{"compound": "rhombohedral BiFeO3", "space_group": "R3c, rhombohedral", "system": "uniaxially strained by -1% along [1-100]", "method": "DFT-PBEsol", "mean atomic volume [Å3/atom]": 12.1, "measured": "unstrained BiFeO3 (R3c): volume = 12.46 Å³/atom (298 K, diffraction)"}
{"compound": "bcc V", "method": "rev-vdW-DF2", "mean atomic volume [Å3/atom]": 13.2, "measured": "volume = 13.78 Å³/atom (diffraction)"}
{"compound": "β-AgAlO2", "system": "(010) in-plane biaxial strain of -2.4%", "method": "MACE-MPA-0 (machine-learned potential)", "mean atomic volume [Å3/atom]": 13.0, "measured": "unstrained AgAlO2 (Pna21): volume = 12.73 Å³/atom (diffraction)"}
{"compound": "Al2PAs", "space_group": "Cm, monoclinic", "method": "GFN1-xTB (tight binding)", "mean atomic volume [Å3/atom]": 21.4}
{"compound": "In4GaPAs4", "space_group": "I-4m2, tetragonal", "method": "DFT-PBE", "mean atomic volume [Å3/atom]": 28.0}
{"compound": "simple cubic Sn", "method": "SevenNet-0 (machine-learned potential)", "mean atomic volume [Å3/atom]": 29.5, "measured": "Sn (I41/amd): volume = 27.05 Å³/atom (diffraction)"}
{"compound": "Pb2CdSeTe2", "space_group": "I4mm", "method": "DFT-r2SCAN", "mean atomic volume [Å3/atom]": 30.9}
{"compound": "CsSrBr3", "space_group": "Pnma", "method": "DFT (LDA)", "mean atomic volume [Å3/atom]": 34.7}
{"compound": "Ti3Ni3Al2", "space_group": "Pm, monoclinic", "system": "(001) in-plane biaxial strain of +1%", "method": "MEAM (force field)", "mean atomic volume [Å3/atom]": 14.0}
{"compound": "PbSi2Ge3", "space_group": "Cm, monoclinic", "system": "(100) in-plane biaxial strain of +0.75%", "method": "MACE-MPA-0 (machine-learned potential)", "mean atomic volume [Å3/atom]": 24.8}
{"compound": "15R-ZnS", "space_group": "R3m", "method": "DFT-r2SCAN", "mean atomic volume [Å3/atom]": 19.6, "measured": "volume = 19.85 Å³/atom (15-layer polytype, diffraction)"}
{"compound": "In2BAlN4", "space_group": "Pm", "method": "DFT-PBEsol", "mean atomic volume [Å3/atom]": 11.6}
{"compound": "InGaTe2", "space_group": "I222, orthorhombic", "system": "(001) in-plane biaxial strain of -1.5%", "method": "DFT-PBE", "mean atomic volume [Å3/atom]": 30.7}
{"compound": "zinc-blende InP", "space_group": "F-43m", "method": "GFN1-xTB (tight binding)", "mean atomic volume [Å3/atom]": 26.7, "measured": "volume = 25.27 Å³/atom (diffraction)"}
{"compound": "NbN", "space_group": "P63mc", "method": "MACE-MPA-0 (machine-learned potential)", "mean atomic volume [Å3/atom]": 13.0, "measured": "NbN (Fm-3m): volume = 10.52 Å³/atom (diffraction)"}
{"compound": "ZrTaNbN3", "space_group": "C2/m, monoclinic", "method": "DFT-PBE", "mean atomic volume [Å3/atom]": 11.2}
{"compound": "NaZnHCl2", "space_group": "Pmmm, orthorhombic", "method": "SevenNet-0 (machine-learned potential)", "mean atomic volume [Å3/atom]": 17.8}
{"compound": "HfSiO4", "space_group": "R-3m, rhombohedral", "method": "revTPSS", "mean atomic volume [Å3/atom]": 9.3, "measured": "HfSiO4 (I41/amd): volume = 10.73 Å³/atom (diffraction)"}
{"compound": "Li6SbBi", "space_group": "R-3m, rhombohedral", "method": "DFT-PBEsol", "mean atomic volume [Å3/atom]": 17.7}
{"compound": "TaNbN2", "space_group": "Cm", "system": "+1.2% uniaxial strain along [001]", "method": "PET-OMAD-S (machine-learned potential)", "mean atomic volume [Å3/atom]": 11.3}
{"compound": "Al2NP", "space_group": "P3m1", "method": "DFT-PBE", "mean atomic volume [Å3/atom]": 15.3}
{"compound": "ZnO", "space_group": "P42/mnm", "system": "+2% uniaxial strain along [001]", "method": "SevenNet-l3i5 (machine-learned potential)", "mean atomic volume [Å3/atom]": 13.0, "measured": "unstrained ZnO (P63mc): volume = 11.90 Å³/atom (298 K, diffraction)"}
{"compound": "HfZr2O6", "space_group": "I4/mmm, tetragonal", "method": "DFT-PBEsol", "mean atomic volume [Å3/atom]": 10.7}
{"compound": "1T-NiTe2", "space_group": "P-3m1", "method": "r²SCAN+rVV10", "mean atomic volume [Å3/atom]": 22.7, "measured": "volume = 22.94 Å³/atom (diffraction)"}
{"compound": "Ti5Te2Se2", "space_group": "C2/m", "system": "-3.6% biaxial strain in the (100) plane", "method": "PET-OMAD-S (machine-learned potential)", "mean atomic volume [Å3/atom]": 18.1}
{"compound": "cubic antiperovskite Na3OCl", "system": "(001) in-plane biaxial strain of +2%", "method": "DFT (LDA)", "mean atomic volume [Å3/atom]": 17.4, "measured": "unstrained Na3OCl (Pm-3m): volume = 18.18 Å³/atom (diffraction)"}
{"compound": "CuBiNCl", "space_group": "R3m, rhombohedral", "method": "rev-vdW-DF2", "mean atomic volume [Å3/atom]": 17.7}
{"compound": "AuCu3Sn4", "space_group": "P2/m, monoclinic", "method": "vdW-DF-cx", "mean atomic volume [Å3/atom]": 20.0}
{"compound": "GeSi2O6", "space_group": "C2, monoclinic", "system": "(001) in-plane biaxial strain of -1%", "method": "rigid-ion Morse (force field)", "mean atomic volume [Å3/atom]": 13.5}
{"compound": "LaOI", "space_group": "P4/nmm", "method": "SevenNet-0 (machine-learned potential)", "mean atomic volume [Å3/atom]": 28.3, "measured": "volume = 26.12 Å³/atom (diffraction)"}
{"compound": "Ga2AlN3", "space_group": "P-3m1, trigonal", "system": "pressure: 8 GPa", "method": "DFT-PBE", "mean atomic volume [Å3/atom]": 9.0}
{"compound": "NbIrGe", "space_group": "Pnma", "system": "+1.5% biaxial strain in the (001) plane", "method": "DFT-PBE", "mean atomic volume [Å3/atom]": 16.1, "measured": "unstrained NbIrGe (Pnma): volume = 15.52 Å³/atom (diffraction)"}